Relaxed structures from a DFT study of Ca on Ce's site in CeO2 (Fm-3m)

They can include metastable forms and reference structures, such as a clean host or a free molecule. Learned potentials proposed many of the starting structures, and made any amorphous part.

A periodic cell (CaCe19O40, charge -2), relaxed in r2SCAN:
60
Lattice="-2.7188 5.4377 8.1565 8.1565 5.4377 2.7188 -8.1565 5.4377 -2.7188" pbc="T T T"
O -6.743 6.845 -1.306
Ca 0.001 0.002 0.002
Ce -2.702 2.697 -0.005
Ce -5.45 5.436 -0.021
Ce 0.002 5.438 0.001
Ce -2.701 8.18 -0.006
O -4.08 4.073 1.348
O -1.361 4.089 1.344
O -4.08 6.803 1.348
O -1.361 6.789 1.344
O 1.344 4.088 1.363
O 4.055 4.084 1.374
O -6.796 6.791 1.381
O 1.344 6.788 1.363
O 4.052 6.795 1.373
O -4.1 9.523 1.36
O -1.412 9.47 1.414
O 1.413 9.468 1.413
Ce -0.005 2.698 2.704
Ce -2.72 5.439 2.704
Ce 2.704 5.437 2.721
Ce -5.436 8.157 2.721
Ce -0.005 8.179 2.704
Ce -2.696 10.877 2.706
O -9.463 9.469 4.026
O -1.372 4.082 4.053
O 1.348 4.073 4.084
O -4.076 6.791 4.057
O -1.371 6.794 4.053
O 1.349 6.803 4.082
O 4.057 6.79 4.077
O 6.745 6.847 4.133
O -6.773 9.525 4.08
O -4.065 9.511 4.076
O -1.345 9.521 4.104
O 1.359 9.523 4.102
O -4.065 12.242 4.075
O -1.344 12.231 4.105
Ce 2.721 8.157 5.438
Ce -5.419 10.878 5.435
Ce -0.023 5.438 5.452
Ce -2.712 8.134 5.453
Ce 0.004 10.876 5.455
Ce -2.712 13.616 5.454
O -4.131 6.847 6.746
O -1.306 6.846 6.746
O 1.381 6.791 6.798
O -6.769 9.521 6.783
O -4.062 9.525 6.795
O -1.357 9.525 6.813
O 1.365 9.511 6.809
O 4.08 9.525 6.776
O -6.771 12.231 6.784
O -4.061 12.225 6.796
O -1.356 12.225 6.814
O 1.363 12.242 6.809
Ce -0.015 8.137 8.164
Ce 2.733 10.878 8.179
Ce -0.016 13.617 8.162
O 4.026 9.469 9.463

A periodic cell (CaCe19O40), relaxed in r2SCAN with forces of up to 0.20 eV/Å left:
60
Lattice="-2.7188 5.4377 8.1565 8.1565 5.4377 2.7188 -8.1565 5.4377 -2.7188" pbc="T T T"
O -4.082 6.839 -1.343
Ce -2.695 2.683 -0.013
Ce -5.388 5.352 -0.023
Ce 0.017 5.44 0.015
Ce -2.716 8.143 0.028
Ca -0.186 10.672 0.005
O 1.358 1.337 0.731
O -6.799 6.789 1.072
O -4.073 4.06 1.335
O -1.363 4.077 1.336
O 1.376 4.063 1.388
O 4.103 4.161 1.388
O -4.08 6.763 1.368
O 1.35 6.782 1.356
O -1.454 9.411 1.434
O -4.126 9.507 1.363
O 1.399 9.455 1.444
O -1.346 6.759 1.46
Ce -0.086 2.752 2.691
Ce -2.722 5.442 2.738
Ce 2.706 5.458 2.723
Ce -5.433 8.166 2.678
Ce 0.007 8.165 2.748
Ce -2.712 10.875 2.712
O -1.348 4.095 4.031
O -4.068 6.838 4.045
O -9.467 9.464 4.008
O 1.321 4.07 4.11
O 1.36 6.784 4.071
O 4.066 6.786 4.066
O 6.747 6.819 4.145
O -4.077 9.528 4.087
O -1.358 9.545 4.089
O 1.371 9.514 4.116
O -6.767 9.551 4.087
O -4.083 12.251 4.091
O -1.354 12.263 4.11
O -1.361 6.808 4.35
Ce 2.74 8.16 5.428
Ce -5.43 10.906 5.443
Ce -0.006 10.9 5.402
Ce 0.043 5.376 5.465
Ce -2.781 8.218 5.451
Ce -2.723 13.606 5.46
O -4.112 6.835 6.73
O 1.356 12.283 6.682
O 1.36 6.848 6.773
O -6.765 9.539 6.781
O -4.058 9.529 6.794
O -1.312 9.515 6.775
O 4.112 9.546 6.765
O 1.428 9.593 6.793
O -4.072 12.2 6.846
O -1.361 12.213 6.816
O -1.365 6.783 7.387
Ce -0.024 13.611 8.147
Ce 0.162 8.327 8.157
Ce 2.769 10.924 8.153
O 3.997 9.415 9.439
O 1.342 12.27 9.482

A periodic cell (CaCe19O40, charge +2), relaxed in r2SCAN with forces of up to 0.81 eV/Å left:
60
Lattice="-2.7188 5.4377 8.1565 8.1565 5.4377 2.7188 -8.1565 5.4377 -2.7188" pbc="T T T"
O -4.162 6.844 -1.347
Ce -2.666 2.689 -0.018
Ce -5.377 5.334 0.029
Ce 0.016 5.441 0.014
Ce -2.735 8.128 0.035
Ca -0.218 10.598 0.01
O 1.322 1.305 0.692
O -6.809 6.781 1.102
O -1.355 4.075 1.337
O -4.06 4.045 1.351
O 1.381 4.028 1.379
O 4.111 4.176 1.382
O -4.075 6.748 1.37
O 1.369 6.791 1.359
O -1.482 9.388 1.441
O -4.139 9.5 1.354
O 1.396 9.496 1.427
O -1.333 6.753 1.452
Ce -0.086 2.763 2.727
Ce -2.713 5.45 2.746
Ce 2.726 5.467 2.717
Ce -5.445 8.156 2.67
Ce -2.72 10.873 2.708
Ce 0.003 8.151 2.754
O -1.348 4.096 4.048
O -9.473 9.507 4.023
O 1.317 4.07 4.096
O 1.383 6.775 4.076
O 4.105 6.78 4.067
O 6.821 6.808 4.124
O -4.074 6.86 4.054
O 1.376 9.5 4.113
O -6.769 9.558 4.088
O -4.08 9.551 4.068
O -1.354 9.559 4.084
O -4.113 12.264 4.093
O -1.38 12.272 4.098
O -1.347 6.821 4.316
Ce 0.057 5.376 5.425
Ce -2.78 8.249 5.403
Ce 2.75 8.16 5.429
Ce -5.456 10.907 5.446
Ce -0.001 10.913 5.396
Ce -2.746 13.601 5.46
O -4.018 6.835 6.747
O 1.349 12.289 6.689
O 1.29 6.857 6.784
O -6.763 9.544 6.794
O -4.059 9.529 6.783
O -1.312 9.476 6.778
O 1.439 9.614 6.794
O 4.116 9.559 6.77
O -4.106 12.192 6.849
O -1.372 12.216 6.809
O -1.392 6.732 7.458
Ce 2.784 10.935 8.147
Ce -0.009 13.613 8.144
Ce 0.185 8.391 8.156
O 3.979 9.396 9.436
O 1.391 12.281 9.475

A periodic cell (CaCe19O40, charge -1, atomic moments summing to 0.9 μB), relaxed in r2SCAN:
60
Lattice="-2.7188 5.4377 8.1565 8.1565 5.4377 2.7188 -8.1565 5.4377 -2.7188" pbc="T T T"
O -6.744 6.839 -1.307
Ca 0.001 0.001 0.001
Ce -2.703 2.703 -0.004
Ce -5.442 5.438 -0.017
Ce 0.001 5.438 0.001
Ce -2.703 8.174 -0.004
O -1.358 4.086 1.346
O -1.357 6.792 1.345
O -4.078 4.071 1.352
O 1.346 4.086 1.359
O 4.056 4.083 1.375
O -6.797 6.791 1.377
O -4.078 6.805 1.352
O 1.345 6.79 1.36
O 4.055 6.795 1.374
O -4.093 9.523 1.359
O -1.41 9.475 1.413
O 1.413 9.474 1.411
Ce -0.003 2.704 2.706
Ce -2.72 5.438 2.702
Ce 2.702 5.437 2.722
Ce -5.437 8.157 2.719
Ce -0.004 8.174 2.705
Ce -2.7 10.877 2.714
O -9.464 9.474 4.027
O -1.373 4.082 4.055
O 1.352 4.072 4.08
O -4.075 6.791 4.062
O -1.373 6.794 4.056
O 1.352 6.806 4.08
O 4.062 6.79 4.077
O 6.747 6.841 4.131
O -6.778 9.524 4.08
O -4.069 9.509 4.078
O -1.344 9.52 4.102
O 1.358 9.524 4.096
O -4.069 12.243 4.077
O -1.344 12.232 4.103
Ce -0.017 5.438 5.444
Ce 2.72 8.157 5.439
Ce -5.418 10.877 5.436
Ce -2.713 8.14 5.453
Ce 0.003 10.877 5.456
Ce -2.714 13.611 5.453
O -4.13 6.84 6.747
O -1.308 6.84 6.745
O 1.376 6.791 6.799
O -6.773 9.52 6.783
O -4.062 9.523 6.798
O -1.359 9.523 6.813
O 1.361 9.509 6.806
O 4.08 9.524 6.781
O -6.773 12.232 6.783
O -4.062 12.229 6.799
O -1.359 12.228 6.813
O 1.361 12.243 6.806
Ce -0.013 8.141 8.162
Ce 2.726 10.876 8.175
Ce -0.014 13.612 8.161
O 4.027 9.475 9.465

A periodic cell (CaCe19O40, charge +1, atomic moments summing to 0.9 μB), relaxed in r2SCAN with forces of up to 0.28 eV/Å left:
60
Lattice="-2.7188 5.4377 8.1565 8.1565 5.4377 2.7188 -8.1565 5.4377 -2.7188" pbc="T T T"
O -4.142 6.849 -1.344
Ce -2.666 2.686 -0.013
Ce -5.377 5.339 0.024
Ce 0.018 5.44 0.017
Ce -2.727 8.134 0.035
Ca -0.219 10.618 0.012
O 1.331 1.324 0.681
O -6.804 6.786 1.084
O -4.061 4.052 1.347
O -1.353 4.076 1.336
O 1.388 4.036 1.38
O 4.116 4.188 1.386
O -4.07 6.756 1.371
O 1.372 6.792 1.358
O -1.473 9.388 1.443
O -4.133 9.508 1.356
O 1.395 9.499 1.44
O -1.33 6.752 1.465
Ce -0.089 2.766 2.729
Ce -2.708 5.449 2.744
Ce 2.73 5.47 2.721
Ce -5.434 8.175 2.675
Ce 0.012 8.17 2.746
Ce -2.709 10.885 2.704
O -1.345 4.104 4.041
O -4.069 6.859 4.042
O -9.472 9.507 4.022
O 1.327 4.076 4.101
O 1.386 6.784 4.064
O 4.1 6.789 4.065
O 6.811 6.808 4.136
O 1.378 9.504 4.129
O -6.764 9.564 4.087
O -4.072 9.554 4.074
O -1.349 9.57 4.083
O -4.11 12.264 4.096
O -1.372 12.276 4.116
O -1.345 6.824 4.349
Ce 0.062 5.372 5.43
Ce 2.75 8.161 5.434
Ce -2.782 8.252 5.405
Ce -5.448 10.91 5.445
Ce -0.003 10.916 5.4
Ce -2.734 13.614 5.469
O -4.035 6.829 6.738
O 1.352 12.302 6.676
O 1.302 6.868 6.779
O -6.759 9.549 6.792
O -4.055 9.533 6.786
O -1.301 9.481 6.778
O 1.45 9.624 6.8
O 4.127 9.562 6.768
O -1.368 12.216 6.819
O -4.097 12.191 6.858
O -1.389 6.755 7.485
Ce -0.015 13.629 8.145
Ce 0.205 8.39 8.158
Ce 2.797 10.949 8.153
O 3.985 9.395 9.434
O 1.385 12.294 9.474

A periodic cell (CaCe19O40), relaxed in r2SCAN with forces of up to 0.25 eV/Å left:
60
Lattice="-2.7188 5.4377 8.1565 8.1565 5.4377 2.7188 -8.1565 5.4377 -2.7188" pbc="T T T"
O -6.724 6.844 -1.501
O -4.068 4.096 -1.338
O -4.026 6.836 -1.292
Ce -2.684 2.687 0.041
Ce -5.433 5.419 -0.014
Ce 0.031 5.451 0.079
Ce -2.658 8.17 0.076
Ca -0.051 10.795 0.089
O -6.79 6.73 1.321
O -4.07 4.038 1.389
O -1.349 4.051 1.362
O 1.387 4.102 1.432
O 4.091 4.097 1.407
O -4.056 6.745 1.385
O 1.401 6.804 1.397
O 4.139 6.804 1.394
O -4.051 9.492 1.397
O -1.366 9.44 1.456
O 1.414 9.468 1.46
O -1.327 6.749 1.558
Ce 0.011 2.652 2.69
Ce -2.753 5.348 2.712
Ce -5.399 8.082 2.719
Ce 2.761 5.436 2.76
Ce 0.065 8.203 2.751
Ce -2.686 10.883 2.751
O 1.424 3.972 4.099
O -1.324 4.056 4.052
O 1.408 6.719 4.106
O -4.053 6.807 4.073
O 4.086 6.779 4.123
O -6.728 9.431 4.114
O -9.429 9.577 4.075
O -4.1 9.562 4.095
O -1.373 9.553 4.134
O -1.338 12.236 4.148
O -4.086 12.269 4.148
O 6.763 6.808 4.166
O 1.369 9.477 4.152
O -1.328 6.811 4.306
Ce 0.157 5.212 5.444
Ce 2.707 8.115 5.485
Ce -2.887 8.314 5.459
Ce -5.442 10.922 5.501
Ce 0 10.854 5.489
Ce -2.696 13.616 5.502
O -0.882 7.234 5.644
O -3.972 6.874 6.789
O 4.102 9.525 6.805
O -4.114 9.583 6.839
O 1.383 12.189 6.806
O 1.329 6.722 6.907
O -1.395 9.492 6.917
O 1.388 9.481 6.863
O -4.028 12.248 6.909
O -1.331 12.245 6.851
Ce 2.783 10.878 8.207
Ce 0.017 13.597 8.202
Ce 0.075 8.221 8.265
O 4.051 9.478 9.498

A periodic cell (CaCe38O78, charge -2), relaxed in r2SCAN:
117
Lattice="-8.1565 5.4377 8.1565 -8.1565 -8.1565 5.4377 8.1565 5.4377 8.1565" pbc="T T T"
Ca -0.001 0 0
O -1.411 -1.412 1.407
Ce -2.696 -0.001 2.696
O -4.08 -4.081 4.074
O -4.079 -1.363 4.079
O -1.355 -1.359 4.095
O -4.078 1.362 4.075
O -1.357 1.351 4.104
O 1.355 1.35 4.103
Ce -5.462 -5.46 5.438
Ce -2.722 -2.718 5.43
Ce -5.437 0.007 5.438
Ce -0.002 -0.001 5.441
Ce -2.721 2.715 5.438
Ce 2.719 2.717 5.439
O -6.748 4.031 6.744
O -6.748 -6.749 6.849
O -6.803 -4.061 6.796
O -4.08 -4.077 6.801
O -6.794 -1.359 6.797
O -4.079 -1.36 6.796
O -1.365 -1.36 6.797
O -6.803 1.342 6.797
O -4.08 1.359 6.793
O -1.361 1.36 6.814
O 1.359 1.36 6.814
O -4.057 4.082 6.801
O -1.353 4.075 6.798
O 1.35 4.074 6.797
O 4.055 4.082 6.802
Ce -8.158 -5.466 8.135
Ce -5.437 -2.725 8.155
Ce -8.158 -0.004 8.154
Ce -2.722 0 8.163
Ce -5.461 2.741 8.155
Ce -0.001 2.715 8.166
Ce -2.717 5.438 8.157
Ce 2.716 5.438 8.155
O -9.521 -4.086 9.516
O -6.794 -4.085 9.517
O -4.077 -4.081 9.517
O -9.518 -1.376 9.516
O -6.797 -1.376 9.515
O -4.079 -1.355 9.515
O -1.355 -1.36 9.498
O -9.513 1.333 9.506
O -6.803 1.333 9.507
O -4.08 1.362 9.518
O -1.366 1.361 9.524
O 1.363 1.361 9.523
O -4.058 4.084 9.511
O -1.351 4.079 9.519
O 1.351 4.079 9.519
O 4.055 4.083 9.511
O -6.747 4.025 9.562
Ce -8.158 2.739 10.846
Ce -8.157 -2.729 10.87
Ce -2.697 -2.718 10.899
Ce -10.878 -0.001 10.872
Ce -5.437 -0.002 10.872
Ce -0.001 -0.02 10.903
Ce -2.722 2.721 10.878
Ce 2.719 2.72 10.878
Ce -5.461 5.437 10.851
Ce -0.001 5.447 10.879
O -12.214 -1.364 12.239
O -9.509 -1.36 12.23
O -6.807 -1.36 12.231
O -4.101 -1.364 12.238
O -1.411 -1.306 12.187
O -9.522 1.358 12.227
O -6.793 1.358 12.226
O -4.078 1.358 12.232
O -1.356 1.386 12.243
O 1.354 1.386 12.244
O -4.08 4.074 12.235
O -1.362 4.096 12.234
O 1.36 4.096 12.233
O -4.081 6.801 12.233
O -1.365 6.805 12.232
O 1.363 6.805 12.233
O -6.803 4.079 12.252
Ce -8.158 0.004 13.584
Ce -2.697 -0.023 13.595
Ce -5.437 2.719 13.587
Ce -0.001 2.723 13.596
Ce -2.722 5.444 13.594
Ce -0.001 8.185 13.614
O -12.214 -1.363 14.948
O -4.102 -1.363 14.949
O -9.518 1.36 14.936
O -6.797 1.359 14.936
O -4.079 6.796 14.949
O -1.411 9.468 14.9
O -9.508 -1.355 14.953
O -6.805 -1.356 14.952
O -1.411 -1.312 15.006
O -4.078 1.36 14.957
O -1.356 1.378 14.952
O -6.794 4.079 14.952
O -4.079 4.079 14.953
O -1.365 4.078 14.953
O -1.356 6.78 14.954
Ce -10.878 0.003 16.311
Ce -5.437 0.004 16.312
Ce -8.156 2.721 16.309
Ce -2.722 2.712 16.312
Ce -5.437 5.437 16.32
Ce -2.697 8.179 16.311
O -9.514 1.369 17.646
O -6.801 1.368 17.646
O -4.081 1.357 17.675
O -6.803 4.078 17.654
O -4.08 4.082 17.671
O -4.079 6.799 17.675
Ce -5.462 2.72 19.054
O -6.747 4.131 20.342

A periodic cell (CaCe38O78), relaxed in r2SCAN:
117
Lattice="-8.1565 5.4377 8.1565 -8.1565 -8.1565 5.4377 8.1565 5.4377 8.1565" pbc="T T T"
O -1.466 -1.472 1.43
Ce -2.713 -0.001 2.704
O 1.366 1.356 3.799
O -4.004 -4.01 4.059
O -4.064 -1.336 4.074
O -1.322 -1.331 4.098
O -4.067 1.372 4.075
O -1.342 1.376 4.121
O -6.804 -6.804 4.67
Ce -5.268 -5.271 5.429
Ce -2.659 -2.665 5.438
Ce -5.425 0.011 5.434
Ce 0.011 0.006 5.425
Ce -2.711 2.709 5.444
Ce 2.727 2.722 5.403
O -6.798 -6.809 6.163
O 1.365 1.359 6.689
O -6.765 4.028 6.741
O -6.751 -4.088 6.81
O -4.005 -4.005 6.807
O -6.785 -1.375 6.789
O -4.064 -1.323 6.797
O -1.336 -1.342 6.788
O -6.797 1.338 6.802
O -4.079 1.382 6.795
O -1.354 1.363 6.818
O -4.058 4.099 6.816
O -1.36 4.087 6.788
O 1.344 4.072 6.789
O 4.029 4.074 6.778
Ce -8.226 -5.405 8.129
Ce -0.002 2.729 8.139
Ce -5.433 -2.7 8.171
Ce -8.154 -0.01 8.151
Ce -2.724 0.01 8.156
Ce -5.471 2.731 8.161
O -9.521 -4.089 9.488
O -6.811 -4.08 9.523
O -4.08 -4.091 9.506
O -9.514 -1.385 9.513
O -6.789 -1.369 9.514
O -4.075 -1.353 9.516
O -1.35 -1.338 9.484
O -9.513 1.307 9.506
O -6.802 1.342 9.51
O -4.082 1.375 9.52
O -1.367 1.367 9.541
O 1.339 1.36 9.452
O -4.059 4.1 9.51
O -1.362 4.088 9.505
O 1.336 4.079 9.51
O 4.029 4.075 9.498
O -6.764 4.036 9.605
Ce 2.719 2.743 10.848
Ce -8.15 -2.722 10.873
Ce -2.713 -2.722 10.888
Ce -10.849 -0.004 10.853
Ce -5.431 0.006 10.879
Ce -0.07 0.033 10.894
Ce -8.149 2.721 10.867
Ce -2.714 2.721 10.877
Ce -5.393 5.367 10.861
Ce 0.001 5.442 10.873
O -9.516 -1.352 12.233
O -6.806 -1.355 12.228
O -4.095 -1.368 12.237
O -12.234 -1.318 12.211
O -1.404 -1.331 12.167
O -9.482 1.372 12.233
O -6.767 1.363 12.236
O -4.056 1.352 12.243
O -1.335 1.378 12.242
O 1.405 1.356 12.191
O -4.069 4.066 12.215
O -1.347 4.084 12.232
O 1.369 4.079 12.227
O -4.071 6.775 12.249
O -1.356 6.804 12.232
O 1.368 6.796 12.232
O -6.765 4.087 12.319
Ce -10.862 -2.697 13.594
Ce -5.447 -2.723 13.58
Ce -8.145 0.014 13.593
Ce -2.704 -0.039 13.591
Ce -5.424 2.705 13.613
Ce 0.024 2.727 13.588
Ce -2.71 5.439 13.602
Ce 0.003 8.157 13.607
O -4.096 -1.369 14.942
O -6.78 1.365 14.946
O -1.339 1.37 14.937
O -4.074 4.079 14.945
O -1.35 4.058 14.944
O -1.463 9.409 14.881
O -9.519 -1.351 14.953
O -6.806 -1.356 14.953
O -12.237 -1.313 14.976
O -1.4 -1.334 15.022
O -9.477 1.373 14.955
O -4.063 1.351 14.969
O -1.356 6.749 14.954
O -4.09 6.786 14.959
O -6.785 4.082 15.074
Ce -10.85 0.005 16.325
Ce -5.434 -0.008 16.308
Ce -8.151 2.718 16.343
Ce -2.723 2.723 16.306
Ce -5.431 5.437 16.336
Ce -2.738 8.139 16.302
Ca -0.192 10.679 16.315
O -6.778 1.366 17.645
O -4.077 4.059 17.649
O -9.5 1.376 17.651
O -4.079 1.357 17.702
O -4.095 6.778 17.675
O -6.794 4.08 17.952
Ce -5.4 2.647 19.06

A periodic cell (CaCe38O78, charge -1, atomic moments summing to 0.9 μB), relaxed in r2SCAN:
117
Lattice="-8.1565 5.4377 8.1565 -8.1565 -8.1565 5.4377 8.1565 5.4377 8.1565" pbc="T T T"
Ca 0 -0.001 -0.001
O -1.406 -1.41 1.406
Ce -2.698 -0.004 2.698
O -4.08 -4.08 4.075
O -4.077 -1.363 4.078
O -1.355 -1.359 4.094
O -4.076 1.361 4.074
O -1.355 1.351 4.1
O 1.355 1.352 4.1
Ce -5.457 -5.457 5.434
Ce -2.719 -2.718 5.43
Ce -5.434 0.008 5.438
Ce -0.001 -0.002 5.44
Ce -2.72 2.714 5.437
Ce 2.721 2.716 5.437
O -6.747 4.032 6.747
O -6.748 -6.75 6.847
O -6.802 -4.064 6.795
O -4.078 -4.078 6.799
O -6.793 -1.359 6.798
O -4.079 -1.36 6.797
O -1.363 -1.36 6.798
O -6.802 1.344 6.798
O -4.078 1.359 6.795
O -1.36 1.359 6.811
O 1.361 1.359 6.811
O -4.061 4.081 6.801
O -1.354 4.074 6.797
O 1.354 4.074 6.797
O 4.063 4.081 6.801
Ce -8.156 -5.462 8.14
Ce -5.434 -2.726 8.156
Ce -8.156 -0.003 8.158
Ce -2.72 0 8.163
Ce -5.457 2.738 8.159
Ce 0 2.716 8.166
Ce -2.715 5.438 8.158
Ce 2.716 5.438 8.155
O -9.52 -4.086 9.517
O -6.792 -4.086 9.517
O -4.076 -4.079 9.518
O -9.517 -1.376 9.516
O -6.795 -1.376 9.515
O -4.076 -1.355 9.517
O -1.354 -1.36 9.5
O -9.511 1.336 9.509
O -6.801 1.335 9.509
O -4.081 1.362 9.519
O -1.364 1.361 9.523
O 1.364 1.36 9.522
O -4.056 4.084 9.512
O -1.352 4.079 9.519
O 1.353 4.08 9.519
O 4.056 4.083 9.511
O -6.749 4.027 9.561
Ce -8.156 -2.727 10.873
Ce -2.697 -2.715 10.895
Ce -10.875 -0.001 10.873
Ce -5.437 -0.002 10.873
Ce 0.001 -0.018 10.9
Ce -8.156 2.738 10.85
Ce -2.719 2.721 10.877
Ce 2.719 2.72 10.877
Ce -5.458 5.434 10.855
Ce 0 5.447 10.878
O -12.212 -1.364 12.24
O -9.509 -1.36 12.232
O -6.804 -1.36 12.232
O -4.099 -1.364 12.239
O -1.407 -1.308 12.19
O -9.519 1.359 12.229
O -6.792 1.359 12.228
O -4.075 1.358 12.232
O -1.355 1.384 12.241
O 1.356 1.384 12.242
O -4.079 4.075 12.234
O -1.361 4.095 12.235
O 1.361 4.095 12.235
O -4.08 6.799 12.232
O -1.364 6.805 12.233
O 1.364 6.805 12.234
O -6.801 4.079 12.251
Ce -8.156 0.003 13.585
Ce -2.699 -0.019 13.591
Ce -5.436 2.719 13.587
Ce 0.001 2.722 13.593
Ce -2.721 5.446 13.594
Ce 0 8.181 13.611
O -12.219 -1.362 14.95
O -9.517 1.36 14.94
O -6.795 1.36 14.94
O -1.408 9.469 14.903
O -9.51 -1.354 14.954
O -6.801 -1.355 14.953
O -4.094 -1.361 14.95
O -1.408 -1.313 15.003
O -4.078 1.36 14.955
O -1.353 1.375 14.953
O -6.793 4.079 14.953
O -4.076 4.079 14.954
O -1.362 4.079 14.953
O -4.078 6.797 14.951
O -1.354 6.783 14.955
Ce -10.877 0.003 16.313
Ce -5.435 0.005 16.314
Ce -8.155 2.721 16.311
Ce -2.721 2.711 16.313
Ce -5.436 5.437 16.32
Ce -2.699 8.176 16.316
O -9.511 1.368 17.651
O -6.8 1.368 17.651
O -4.079 1.359 17.676
O -6.801 4.078 17.657
O -4.079 4.082 17.672
O -4.075 6.799 17.676
Ce -5.458 2.723 19.053
O -6.749 4.129 20.345

A periodic cell (CaCe38O78, charge +1, atomic moments summing to 0.9 μB), relaxed in r2SCAN with forces of up to 0.10 eV/Å left:
117
Lattice="-8.1565 5.4377 8.1565 -8.1565 -8.1565 5.4377 8.1565 5.4377 8.1565" pbc="T T T"
O -1.487 -1.488 1.441
Ce -2.717 -0.001 2.71
O 1.362 1.36 3.817
O -3.995 -3.997 4.065
O -4.062 -1.332 4.072
O -1.316 -1.32 4.101
O -4.074 1.367 4.078
O -1.351 1.385 4.129
O -6.836 -6.836 4.761
Ce -5.22 -5.218 5.435
Ce -2.646 -2.647 5.44
Ce -5.43 0.007 5.434
Ce 0.012 0.011 5.436
Ce 2.723 2.727 5.412
Ce -2.719 2.706 5.457
O -6.834 -6.833 6.119
O 1.362 1.363 6.695
O -6.772 4.073 6.744
O -6.746 -4.137 6.809
O -3.994 -3.991 6.812
O -6.787 -1.389 6.794
O -4.069 -1.318 6.799
O -1.337 -1.336 6.788
O -6.801 1.353 6.804
O -4.09 1.387 6.8
O -1.361 1.368 6.818
O -4.064 4.1 6.811
O -1.369 4.097 6.799
O 1.338 4.078 6.792
O 4.019 4.074 6.781
Ce -0.01 2.743 8.134
Ce -8.247 -5.383 8.189
Ce -5.438 -2.694 8.182
Ce -8.155 -0.006 8.157
Ce -2.741 0.016 8.151
Ce -5.477 2.746 8.166
O -9.529 -4.079 9.507
O -6.821 -4.066 9.531
O -4.084 -4.091 9.509
O -9.515 -1.38 9.516
O -6.791 -1.355 9.519
O -4.085 -1.355 9.517
O -1.364 -1.331 9.478
O -9.521 1.301 9.512
O -6.808 1.368 9.513
O -4.092 1.38 9.522
O -1.38 1.376 9.53
O 1.324 1.363 9.451
O -4.063 4.103 9.524
O -1.371 4.094 9.509
O 1.331 4.08 9.513
O 4.016 4.07 9.502
O -6.77 4.086 9.606
Ce -0.093 0.053 10.838
Ce 2.712 2.745 10.845
Ce -8.158 -2.708 10.886
Ce -2.715 -2.721 10.887
Ce -10.852 -0.003 10.851
Ce -5.431 0.014 10.882
Ce -8.15 2.721 10.873
Ce -2.718 2.723 10.88
Ce -5.379 5.349 10.923
Ce -0.005 5.437 10.875
O -6.811 -1.351 12.233
O -4.077 -1.368 12.238
O -12.297 -1.31 12.218
O -9.543 -1.346 12.239
O -1.359 -1.334 12.17
O -4.054 1.348 12.245
O 1.409 1.296 12.198
O -9.48 1.379 12.235
O -6.769 1.363 12.24
O -1.335 1.38 12.234
O -4.063 4.058 12.233
O -1.345 4.082 12.238
O 1.368 4.05 12.23
O -1.356 6.808 12.238
O 1.364 6.779 12.234
O -6.759 4.083 12.329
O -4.066 6.77 12.259
Ce -10.882 -2.697 13.6
Ce -5.448 -2.724 13.582
Ce -8.152 0.017 13.597
Ce -2.691 -0.04 13.591
Ce -5.423 2.692 13.625
Ce 0.02 2.715 13.59
Ce -2.701 5.435 13.613
Ce -0.001 8.155 13.606
O -4.08 -1.374 14.942
O -6.781 1.36 14.948
O -1.337 1.371 14.947
O -1.346 4.053 14.946
O -1.482 9.394 14.877
O -6.812 -1.359 14.954
O -12.296 -1.305 14.976
O -9.547 -1.349 14.959
O -1.358 -1.334 15.023
O -4.059 1.343 14.965
O -9.477 1.376 14.959
O -4.074 4.076 14.952
O -1.357 6.744 14.96
O -4.095 6.784 14.965
O -6.788 4.08 15.078
Ce -10.851 0.005 16.337
Ce -5.435 -0.023 16.3
Ce -8.154 2.715 16.341
Ce -2.722 2.727 16.299
Ce -5.436 5.435 16.332
Ce -2.754 8.126 16.306
Ca -0.25 10.625 16.321
O -6.775 1.351 17.64
O -4.075 4.049 17.649
O -4.078 1.347 17.69
O -9.503 1.378 17.653
O -4.107 6.77 17.682
O -6.801 4.075 17.947
Ce -5.385 2.625 19.006

A periodic cell (CaCe19O40, charge +1, net moment 1 μB), relaxed in HSE06 with forces of up to 0.36 eV/Å left:
60
Lattice="-2.7188 5.4377 8.1565 8.1565 5.4377 2.7188 -8.1565 5.4377 -2.7188" pbc="T T T"
O -4.134 6.856 -1.342
Ce -2.661 2.681 -0.026
Ce 0.018 5.439 0.019
Ce -2.721 8.133 0.041
Ca -0.227 10.609 0.012
Ce -5.359 5.311 0.051
O 1.342 1.329 0.665
O -6.81 6.782 1.054
O -4.067 4.05 1.347
O -1.359 4.078 1.328
O 1.389 4.033 1.382
O 4.114 4.189 1.386
O -4.067 6.757 1.372
O 1.369 6.782 1.353
O -1.477 9.391 1.433
O -4.14 9.504 1.353
O -1.327 6.751 1.486
O 1.407 9.477 1.465
Ce -0.123 2.776 2.744
Ce -2.716 5.451 2.741
Ce 2.724 5.478 2.718
Ce -5.43 8.169 2.673
Ce 0.019 8.172 2.746
Ce -2.703 10.889 2.695
O -1.345 4.102 4.026
O -4.072 6.857 4.035
O -9.45 9.487 4.008
O 1.322 4.073 4.114
O 1.385 6.781 4.055
O 4.095 6.785 4.062
O 1.377 9.499 4.149
O -6.752 9.568 4.092
O -4.066 9.552 4.067
O -1.35 9.574 4.071
O -4.116 12.267 4.099
O -1.375 12.277 4.13
O 6.793 6.824 4.151
O -1.348 6.821 4.377
Ce 0.083 5.352 5.411
Ce 2.746 8.151 5.44
Ce -2.806 8.27 5.376
Ce -0.015 10.913 5.4
Ce -5.451 10.919 5.456
Ce -2.74 13.612 5.48
O -4.057 6.846 6.721
O 1.345 12.304 6.654
O 1.303 6.871 6.776
O -4.052 9.539 6.777
O -1.294 9.48 6.77
O -6.754 9.552 6.795
O 1.455 9.623 6.818
O 4.131 9.566 6.766
O -1.373 12.21 6.825
O -4.098 12.195 6.87
O -1.378 6.764 7.505
Ce -0.019 13.627 8.144
Ce 0.232 8.418 8.162
Ce 2.809 10.954 8.154
O 3.995 9.401 9.431
O 1.378 12.292 9.466
